First-principles data

compound; space group; system; theory; remark; result; expt.
Zr5Fe4Rh; P4/mmm; (110) facet, 8.9 Å thick layer; HSE03; doubtful; work function φ 4.06 eV; -
GdNdO2; R-3m; -; rMS-RPBEl; -; "density of states N(E) averaged over approximately EF ± 0.4 eV 0.715 states/eV per atom; spin polarization around the Fermi energy 38.39 %; maximum site-projected spin moment 6.850 Bohr magnetons"; -
La2FeAlC; P4/mmm; -; PBEsol; -; "C13 37.20 GPa; C33 271.2 GPa; C44 40.98 GPa; maximum site-projected spin moment 0.538 Bohr magnetons; Poisson's ratio (Hill) 0.299; longitudinal wave speed cL in a polycrystal 4.882 km s⁻¹"; -
L12 TaRh3; Pm-3m; -; optPBE-vdW; doubtful: it includes the strain energy of another functional's geometry; ΔHf -0.59 eV atom⁻¹; -
Cd4ZnTe5; Cm; neutral Cd vacancy (site 4 of 4), 30-atom cell; HSE06; -; "theoretical max. energy gap near EF 1.599 eV; theoretical gap between the highest occupied and lowest unoccupied levels 0.000 eV"; undoped Cd4ZnTe5 (alloy, F-43m): band gap 1.57 eV (300 K, optical transmission cut-on)
Sc3Hf4Zr4; P-1; neutral missing hafnium atom (VHf) (next to 6 Hf, 1 Sc and 5 Zr), 44-atom simulation cell, with respect to the elemental phases; SG4; doubtful: it includes the strain energy of another functional's geometry; defect formation enthalpy ΔHf 2.39 eV; -
ZrNiSi; P63mc; (11-20) facet, 8.0 Å thick layer; SevenNet-l3i5 (machine-learned potential); doubtful; surface energy 1.81 J m-2; -
ZnSnPAs; I212121; -; HSE06; -; ΔHf -0.26 eV atom⁻¹; -
Ga3As2Sb; Cmc21; (110) facet, 12.1 Å thick layer; LDA; doubtful: it includes the strain energy of another functional's geometry; surface energy 0.62 J m-2; -
Ta2FeB2; P4/mbm; neutral Fe vacancy, 30-atom cell; PBEsol; -; "density of states N(E) averaged over approximately EF ± 0.4 eV 0.472 states/eV per atom; spin polarization around the Fermi energy 40.37 %; total spin moment ms of the cell 7.397 Bohr magnetons; maximum site-projected spin moment 1.542 Bohr magnetons"; -
Sr3Bi2; P-3m1; -; HSEsol; -; theoretical energy band gap 0.58 eV; -
Nb4Cr4Sn; Imm2; -; r2SCAN; -; mean bond length at the Cr site for 14-fold coordination 2.870 Å; -